GaNbI8 (C2/m) / r2SCAN+U / total magnetic moment per atom: 0.00 μ_B/atom
Ta2Ni3Si Laves phase, wavelength: 633, thickness: 10 / DFT (PBEsol) / minimum plasma energy over polarizations: 2.70 eV / intermediate principal plasma energy normalized to the largest: 0.78 / reflectance at 633 nm: 55 % / Q_LSP (−ε′/ε″) at 633 nm: 0.04 / lightness in CIE L*a*b* colour space: 79 / CIELAB red–green component: 0.00
YPd5Al2 (I4/mmm), (001) surface / r2SCAN+rVV10 / surface formation energy: 1.90 J/m²
BaRh2Si9 (C2/c) / r2SCAN meta-GGA / modulus of rigidity: 79 GPa / elastic modulus: 194 GPa
Hf2Ta2C3 (C2/m), (001) surface / r2SCAN meta-GGA / surface formation energy: 2.52 J/m²
CaCu3Ga2 (Cmmm) / r2SCAN, for the best-conducting or the mean polarisation (remark: above a zero of ε1 at 2.15 eV that is too damped to count) / lowest plasmon energy ħω_p (highest-conductivity or averaged polarization): 13.41 eV
Li2BaI4 (I-42d) / HSE06 hybrid DFT / calculated lowest direct bandgap: 4.80 eV
Ba3Ga3As (Imm2) / r2SCAN meta-GGA / current spin polarization (I_maj − I_min)/(I_maj + I_min): 0.00 % / smallest principal plasma frequency: 0.72 eV / largest plasma energy ħω_p along any direction: 2.65 eV / ρλ product: 48.9 10⁻¹⁶ Ω m² / ρ × λ (best axis): 25.4 10⁻¹⁶ Ω m² / ρ × λ (worst-case axis): 290.8 10⁻¹⁶ Ω m²
Ru2Ge (Pnma) / G0W0@r2SCAN / hot-electron lifetime at 2 eV (G0W0): 4.5 fs / λ_IMFP of electrons at an energy of 2 eV (G0W0): 1.7 nm / λ_IMFP of electrons at an energy of 5 eV (G0W0): 1.2 nm / hot-hole lifetime at 2 eV (G0W0): 3.2 fs / hot-hole inelastic mean free path λ_h at 2 eV from one-shot GW: 0.7 nm
BaNi4O8 (R-3m) / derived from displacements and Berry phases for the dielectric response (r2SCAN+U) / average frequency ω_avg of the polar lattice vibrations: 109 1/cm
Cs2Mg3SnP4 (Cm) / HSEsol (remark: without LO-TO splitting) / ω_max(Γ): 368 1/cm
LiCrMo2O8 (P-1), (10-1) surface / r2SCAN+U / surface formation energy: 0.48 J/m²
HfZr3O (C2/m) / r2SCAN meta-GGA / E_form: -1.20 eV/atom
MgSnAsP (I212121) / r2SCAN meta-GGA / electronic contribution to the dielectric constant from r2SCAN: 8.89
Ca3Cu4Zn4(110) surface (Immm) / r2SCAN meta-GGA / work function φ: 3.05 eV
In3AlO6 (R-3) / r2SCAN meta-GGA / K_0: 181 GPa
ZrSi2-type LuGe2 / r2SCAN meta-GGA / RMS Fermi velocity v_F,rms: 8.15 10⁵ m/s / plasma frequency along the a axis: 5.91 eV / Drude plasma frequency for E ∥ b: 3.91 eV / intraband plasma frequency for c-axis polarisation: 6.92 eV
ZrMo2Al4 (I4/mmm) / r2SCAN meta-GGA / mean atomic volume: 16.4 A^3/atom
Mg5Te4S(118) surface (I-4m2) / r2SCAN+rVV10 / surface formation energy: 0.55 J/m²
GeSb3S6 (R3) / r2SCAN+rVV10 / calculated VBM–CBM gap: 0.00 eV
CuIn2Se4 (Fd-3m) / r2SCAN+rVV10 / ρ: 6.10 g cm⁻³ / decomposition energy ΔE_d (compound minus competing phases): 47 meV atom⁻¹ / E_coh per atom: 3.39 eV/atom / density of states at the Fermi level: 0.54 per eV per atom
CaPdAu2 (P4/mmm), no spin / r2SCAN meta-GGA / mean atomic volume: 18.4 A^3/atom
BaZnO2 (P3121) / perturbation theory (r2SCAN) / ε_∞ used in AMSET: 3.9
Hf3CoGe3 (C2/m) / r2SCAN meta-GGA / mean atomic volume: 16.9 A^3/atom
Sc2BiP(10-14) surface (R-3m) / r2SCAN meta-GGA / surface formation energy: 0.60 J/m²
CdInSbTe (R3m) / HSEsol / mean atomic volume: 34.0 A^3/atom
thiospinel CuIr2S4 / r2SCAN meta-GGA / calculated VBM–CBM gap: 0.00 eV; vs expt.: CuIr2S4 (triclinic charge-ordered low-temperature phase, P-1): band gap = 0.15 eV (single crystal, infrared reflectance)
ZrRhSb (F-43m) / HSE06 hybrid DFT / phonon thermal conductivity along a at 300 K from the BTE with HSE06 force constants: 22.26 W/mK / b-axis lattice thermal conductivity at 300 K (HSE06, phonon BTE): 22.26 W/mK / κ_L,c (300 K, BTE, HSE06): 22.26 W/mK / HSE06 BTE mean free path Λ_50 at 50% thermal conductivity accumulation at 300 K: 68.3 nm / mean lattice contribution to the thermal conductivity at 300 K with all elements monoisotopic (Boltzmann equation, HSE06): 23.29 W/mK / 4ph share of the total scattering rate of heat-carrying phonons at 300 K (HSE06 phonon BTE): 5.6 %
NiAs2O4 (P42/mbc) / r2SCAN+U (remark: without scattering by spins) / lattice thermal conductivity along the a axis at 300 K from the Boltzmann transport equation with r2SCAN+U: 5.37 W/mK / r2SCAN+U phonon thermal conductivity in the b direction at 300 K from the Boltzmann transport equation: 5.37 W/mK / c-axis lattice thermal conductivity at 300 K from the Boltzmann transport equation with r2SCAN+U: 9.84 W/mK / largest eigenvalue of κ_lat (r2SCAN+U, phonon BTE, T = 300 K): 9.84 W/mK / r2SCAN+U BTE mean phonon thermal conductivity at 300 K neglecting phonon-isotope scattering: 6.92 W/mK
La2GeS (I41/amd), (001) surface / r2SCAN meta-GGA / work function φ: 3.23 eV
Au4Tl2Sb (P-1) / Meep, on r2SCAN / 193 nm extinction ratio as a wire-grid polarizer: 11.2 dB / TM transmittance of the wire-grid polarizer at 193 nm: 24 %
A15 Mo3Al (Pm-3n) / G0W0@r2SCAN / hot-electron lifetime at 2 eV (G0W0): 10.7 fs / λ_IMFP of electrons at an energy of 2 eV (G0W0): 4.2 nm / λ_IMFP of electrons at an energy of 5 eV (G0W0): 1.1 nm / hot-hole lifetime at 2 eV (G0W0): 11.7 fs / hot-hole inelastic mean free path λ_h at 2 eV from one-shot GW: 3.6 nm